Ruddlesden-Popper Ba₂PbO₄, [001], [110] shear strain component = +5.4% by GLLB-SC -> theoretical smallest direct gap 2.954 eV
Ba2ZrTiO6 in P4mm by WC -> theoretical smallest direct gap 2.042 eV
Al4N3P in P-6m2 by r2SCAN+D3(BJ) -> theoretical smallest direct gap 1.927 eV
SnO₂ in R32 by hybrid DFT (HSE06) -> theoretical smallest direct gap 3.720 eV [measured: SnO2 (tetragonal, P42/mnm): band gap = 3.6 eV]
Ge3TiO8 in P2/m, on the lattice of Ge3SiO8 by DFT (LDA) -> theoretical smallest direct gap 1.470 eV
ordered Mg₀.₅Zn₀.₅Se in P3m1 by HSE06@PBE -> theoretical smallest direct gap 2.479 eV
Ga₂InBAs₄ in Pm, +2.4% biaxial strain parallel to (001) by DFT (r2SCAN) (remark: doubtful: the gap is so narrow that the bands may be crossed or inverted) -> theoretical smallest direct gap 0.123 eV
GeTiO₃ in R-3, -3% biaxial strain parallel to (0001) by vdW-DF2 -> theoretical smallest direct gap 2.181 eV
ordered SrZr₀.₅Ti₀.₅O₃ in P4mm by DFT (LDA) -> theoretical smallest direct gap 2.237 eV
WSSe in P-3m1 by r2SCAN+rVV10 -> theoretical smallest direct gap 1.838 eV [measured: WSSe (alloy, P63/mmc): optical gap = 1.77 eV (1 layer, micro-photoluminescence peak)]
Pb2ZrTiO6 in P4mm by DFT (PBEsol) -> theoretical smallest direct gap 2.796 eV
ScLuAl₂O₆ in P2₁/c, 12 GPa by DFT (r2SCAN) -> theoretical smallest direct gap 3.494 eV
Ge3N4 in P31c by HSE06@PBE -> theoretical smallest direct gap 3.408 eV
rock-salt CsF in Fm-3m by PBE0 -> theoretical smallest direct gap 8.293 eV
MgO in P42/mnm, -1% uniaxial strain along [001] by PBE0@PBE -> theoretical smallest direct gap 5.844 eV [measured: unstrained MgO (Fm-3m): band gap = 7.8 eV]
Cs2Pb2Cl3Br3 in P4mm, at 2 GPa by RPBE -> theoretical smallest direct gap 1.986 eV [measured: CsPbBr1.5Cl1.5 (alloy, Pnma) at ambient pressure: band gap = 2.6 eV (diffuse reflectance)]
KRbFBr in Pmmm, at 3 GPa by DFT (PBE) -> theoretical smallest direct gap 4.908 eV
ZnGa₂Se₄ in Ama2, +0.5% biaxial strain parallel to (001) by HSE06@PBE -> theoretical smallest direct gap 1.710 eV [measured: unstrained ZnGa2Se4 (defective stannite, I-42m): band gap = 2.44 eV (single crystal, 0 K, temperature-dependent optical absorption)]
SnO, sheet, +4% uniaxial strain along a shortest lattice vector by DFT (PBEsol) -> theoretical smallest direct gap 3.170 eV
CdTe₂ in Pa-3 by HSE06@PBE -> theoretical smallest direct gap 1.108 eV
SbF₃ in Pnma by HSE06@PBE -> theoretical smallest direct gap 6.250 eV
GaP, lattice fixed to that of AlP by DFT (PBE) -> theoretical smallest direct gap 1.578 eV [measured: unstrained GaP (F-43m): smallest direct gap = 2.78 eV (E0 end point of the alloy series)]
SnPtS₄ in P2/m by GW (G₀W₀@PBE) -> theoretical smallest direct gap 1.715 eV
ordered LiCl₀.₂₅I₀.₇₅ in P3m1 by PBEsol+D3(BJ) -> theoretical smallest direct gap 4.232 eV